Calculated properties

[BLYP] rhombohedral MgFeO3 (magnesium iron oxide) [R-3, no. 148]: near-Fermi-level density of states (DOS, window half-width ≈ 0.2 eV) = 0.597 states/eV per atom, spin polarization around the Fermi energy = -100 %, maximum local spin moment = 1.605 Bohr magnetons
[EAM (force field)] trigonal intermetallic Al2Cu [P-3m1, no. 164], biaxial ε_∥ = +1%, (0001) plane (remark: without LO-TO splitting): highest-frequency Γ mode without LO–TO splitting = 327 cm-1
[vdW-DF-C09] rhombohedral MgNiTi2O6 (magnesium nickel titanium oxide) [R3, no. 146], P = 2.5 GPa: total magnetic moment per atom = 0.20 μB/atom
[B3PW91] hexagonal ordered W0.5Mo0.5Se2 [P-6m2, no. 187], biaxial ε_∥ = +0.75%, (0001) plane: calculated bandgap energy = 1.70 eV; vs experimental value: W0.5Mo0.5Se2 (monolayer, P63/mmc): optical gap = 1.57 eV (monolayer, 300 K, photoluminescence)
[PET-OMat-S (machine-learned potential)] tetragonal Hf2Cr3N5 (hafnium chromium nitride) [I4/mmm, no. 139] (remark: not the ground state; without LO-TO splitting): highest-frequency Γ mode without LO–TO splitting = 594 cm-1
[DFT-r2SCAN] orthorhombic intermetallic Mo5Ag2 [Fmmm, no. 69], biaxial ε_∥ = -0.75%, (001) plane: near-Fermi-level density of states (DOS, window half-width ≈ 0.2 eV) = 0.659 states/eV per atom, strain energy = 2.582 meV atom⁻¹, average in-plane normal stress (+ tensile, − compressive) = -3.325 GPa
[DFT-PBEsol] orthorhombic ZrO2 (zirconium oxide) [Pnma, no. 62], lattice fixed to that of TiO2: average nearest-neighbor distance ⟨d_NN⟩ = 1.969 Å, average Zr-site bond length (5 nearest neighbors) = 2.021 Å
[MACE-MPA-0 (machine-learned potential)] tetragonal K2HgSnI6 (potassium mercury tin iodide) [P4/mmm, no. 123]: mean atomic volume = 46.0 Å^3/atom
[SevenNet-l3i5 (machine-learned potential)] ScTaS2 [P-3m1], +4.5% biaxial strain in the (11-20) plane: mean atomic volume = 17.4 Å^3/atom
[DFT-PBEsol] rhombohedral CdIn4As4S [R3m, no. 160], biaxial ε_∥ = +1%, (10-10) plane: mean atomic volume = 27.9 Å^3/atom
[revPBE] trigonal MnAs2O6 [P-31m, no. 162]: maximum local spin moment = 4.633 Bohr magnetons
[DFT-PBE] tetragonal ScPO4 [I-4, no. 82], biaxial ε_∥ = +2.4%, (001) plane: mean atomic volume = 22.2 Å^3/atom; vs experimental value: unstrained ScPO4 (I41/amd): volume = 10.43 Å³/atom (diffraction)
[GFN1-xTB (tight binding)] rhombohedral B5P3AsSb [R3m, no. 160]: B_0 = 154 GPa
[rSCAN] trigonal CrTiNbN3 (chromium titanium niobium nitride) [P3m1, no. 156], biaxial ε_∥ = -3%, (0001) plane: total magnetic moment per atom = 0.39 μB/atom
[DFT-r2SCAN] ZnTeO4 [F-43m] (remark: doubtful): reciprocal of the direction-averaged inverse hole effective mass = 1.953 m₀
[BLYP] monoclinic WPtPd2Si4 (tungsten platinum palladium silicide) [Pm, no. 6]: near-Fermi-level density of states (DOS, window half-width ≈ 0.2 eV) = 0.462 states/eV per atom
[DFT-PBE] HfVO4 [P4/mmm], on the lattice of HfZrO4: total magnetic moment per atom = 0.17 μB/atom
[MACE-MPA-0 (machine-learned potential)] PtNi3Ge4 [P21/m]: B_0 = 123 GPa
[B3LYP] tetragonal Cd3SeTe2 [I-4m2, no. 119]: calculated minimum direct band gap = 1.684 eV
[GFN1-xTB (tight binding)] hexagonal ordered W0.75Mo0.25Se2 [P-6m2, no. 187] (remark: doubtful: it relaxed to a cell whose proportions differ from the given one's by over 8%): B_0 = 52 GPa
[DFT-PBEsol] monoclinic CuInW2O8 (copper indium tungsten oxide) [P2, no. 3] (remark: doubtful): reciprocal of the direction-averaged inverse hole effective mass = 2.781 m₀
[DFT-HSE06] rhombohedral Zr3SiO8 [R-3m, no. 166]: calculated bandgap energy = 4.22 eV
[HSE06@PBE] WMo3S8 [Cm], +2% uniaxial strain along [010], other dimensions held: calculated minimum direct band gap = 1.802 eV
[DFT-PBEsol] hexagonal intermetallic CdCePd [P-62m, no. 189]: mean atomic volume = 21.7 Å^3/atom
[rigid-ion Morse (force field)] rhombohedral BaSrTi2O6 (barium strontium titanium oxide) [R3m, no. 160], biaxial ε_∥ = -2.4%, (0001) plane (remark: doubtful): strain energy = 18.05 meV atom⁻¹, average in-plane normal stress (+ tensile, − compressive) = -10.10 GPa
[WC] trigonal Hf5NbN6 (hafnium niobium nitride) [P-3m1, no. 164], biaxial ε_∥ = +0.5%, (0001) plane: calculated bandgap energy = 0.00 eV
[RPBE] monoclinic MnZnS2 (manganese zinc sulfide) [Cm, no. 8]: maximum local spin moment = 3.958 Bohr magnetons
[HSE06@PBE] willemite-II Si3N4, ε_[111] = -1.2%, uniaxial: calculated bandgap energy = 5.42 eV; vs experimental value: unstrained Si3N4 (amorphous): band gap = 5.0 eV (approximate value)
[DFT-PBEsol] InAlAsSb [Pmm2]: formation energy from the elements = -0.17 eV/atom
[DFT-PBE] hexagonal ordered Mg0.5Zn0.5O [P-6m2, no. 187]: electron effective mass m* = 0.24 m₀
[DFT-PBE] rhombohedral ZnSiN2 [R-3m, no. 166], shear strain of +1.8% between the [0001] and [11-20] directions (remark: doubtful): reciprocal of the direction-averaged inverse hole effective mass = 0.669 m₀
[MACE-MPA-0 (machine-learned potential)] tetragonal ordered Sn0.5Ge0.5S [P4/mmm, no. 123]: wavenumber of the lowest-lying optical phonon at the Brillouin zone centre (negative if imaginary) = -134.5 cm-1